When the (110) facet of Co<sub>2</sub>Cu<sub>2</sub>Al (space group Imm2) (6.2 Å film) is calculated with rVV10, the D(E) averaged from about 0.2 eV below to about 0.2 eV above E<sub>F</sub> is 0.781 states/eV per atom, the spin polarization near the Fermi level is -46.82 % and the maximum atom-resolved spin moment is 1.556 Bohr magnetons.
We ran PBEsol on rock-salt gallium(III) nitride and found that its volume is 9 Å³ per atom. Experiment gives GaN (P63mc) a volume of 11.52 Å³/atom (diffraction).
When BaSrZrTiO<sub>6</sub> (space group F-43m) is calculated with LDA, the electron effective mass is 0.56 m_e.
We ran PBE on Co<sub>5</sub>NiP<sub>3</sub> (space group Amm2) and found that its E<sub>form</sub> is -0.5 eV per atom.